Computed values

When Cu2 Ni4 O12 Te3 in P1̄, #2 is calculated with r²SCAN+U, the volume per atom is 12.5 Å^3/atom.
When MgZnO2 in R-3m is calculated with hybrid DFT (HSE06), the volume per atom is 9.5 Å^3/atom.
We ran r²SCAN+rVV10 on kesterite Cu₂CdGeS₄ in I4̄, #82 and found that its volume per atom is 19.6 Å^3/atom. When Cu2CdGeS4 (Pmn21) is measured, the volume is 19.85 Å³/atom (diffraction).
We ran r²SCAN+rVV10 on Ga2 Ge1 Sn1 Te2 in R3m, #160 and found that its volume per atom is 29.9 Å^3/atom.
When C3 Hf2 In3 O2 Sc7 Sr2 in P4mm, #99 is calculated with DFT (r2SCAN), the volume per atom is 19.4 Å^3/atom.
We ran DFT (r2SCAN) on KCa2Ni2Ru4P6 in I4/mmm and found that its volume per atom is 16.8 Å^3/atom.
When Cd8 Cu16 Ge1 S24 Si8 Te7 in Cm, #8 is calculated with r²SCANh, the volume per atom is 21.0 Å^3/atom.
We ran DFT (r2SCAN) on Ba2 Ca1 Li2 N6 Si2 Sr1 in C2/c, #15 and found that its volume per atom is 14.8 Å^3/atom.
When Nb1 Ni2 Ta3 in Fmm2, #42 is calculated with DFT (r2SCAN), the volume per atom is 15.5 Å^3/atom.
When LaCeAl2O6 in R32 is calculated with r²SCAN+U, the volume per atom is 10.8 Å^3/atom.
We ran DFT (r2SCAN) on Ge10 Rh4 Y5 in P4/mbm, #127 and found that its volume per atom is 19.1 Å^3/atom.
When Al1 Be2 Li1 S6 Zn2 in Pna2₁, #33 is calculated with DFT (r2SCAN), the volume per atom is 17.7 Å^3/atom.
When Li3Ca3Nd3Mg17Zn3 in R3m (no spin) is calculated with DFT (r2SCAN), the volume per atom is 24.1 Å^3/atom.
We ran r²SCAN+rVV10 on Bi3 Li2 Rb1 Se6 in C2/m, #12 and found that its volume per atom is 28.9 Å^3/atom.
We ran r²SCAN+rVV10 on In1 N3 W2 in P6̄m2, #187 and found that its volume per atom is 11.8 Å^3/atom.
When As3 B1 Fe21 Ge4 in P3̄m1, #164 is calculated with DFT (r2SCAN), the volume per atom is 12.4 Å^3/atom.
When Hg2GaBi in I-42d is calculated with r²SCAN+rVV10, the volume per atom is 25.2 Å^3/atom.
We ran r²SCAN+D4 on NbO(AsO4) in P4/n and found that its volume per atom is 12.4 Å^3/atom.
When Y10HfN12 in Cm is calculated with DFT (r2SCAN), the volume per atom is 14.2 Å^3/atom.
When Ag1 Bi15 F32 O8 in P1, #1 is calculated with r²SCAN+rVV10, the volume per atom is 13.7 Å^3/atom.
When (NH₄)₂Cd(NH₃)₂(C₂O₄)Cl₂ in P1̄, #2 is calculated with r²SCAN+rVV10, the volume per atom is 9.5 Å^3/atom.
We ran B3LYP on Al18 Au17 Bi1 S36 in Amm2, #38 and found that its volume per atom is 20.5 Å^3/atom.
We ran r²SCAN+rVV10 on Mg2GaSbN4 in P2/c and found that its volume per atom is 10.4 Å^3/atom.
We ran DFT (r2SCAN) on La1 O6 Sc1 Sr1 Zr1 in Pc, #7 and found that its volume per atom is 13.6 Å^3/atom.
We ran HSEsol on Au1 O2 Y1 in R3̄m, #166 and found that its volume per atom is 16.0 Å^3/atom.
We ran DFT (r2SCAN) on Ca3 Ga1 O1 in Pm3̄m, #221 (spin-paired calculation) and found that its volume per atom is 21.7 Å^3/atom.
We ran r²SCAN+rVV10 on F6 O2 Ta1 V1 in Amm2, #38 and found that its volume per atom is 12.3 Å^3/atom.
When Ba1 Pb1 Te2 in I4₁/amd, #141 is calculated with r²SCAN+rVV10, the volume per atom is 38.8 Å^3/atom.
When Au1 Ba3 Cu3 Si2 in P6̄2m, #189 is calculated with DFT (r2SCAN), the volume per atom is 25.8 Å^3/atom.
When Be3 Cu28 Ge5 in Cm, #8 is calculated with DFT (r2SCAN), the volume per atom is 11.7 Å^3/atom.
We ran r²SCAN+rVV10 on Al3 As2 Li1 Se2 in P4̄m2, #115 and found that its volume per atom is 22.7 Å^3/atom.
We ran r²SCAN+rVV10 on F2 Mo1 O4 Sn1 in P1̄, #2 and found that its volume per atom is 13.1 Å^3/atom.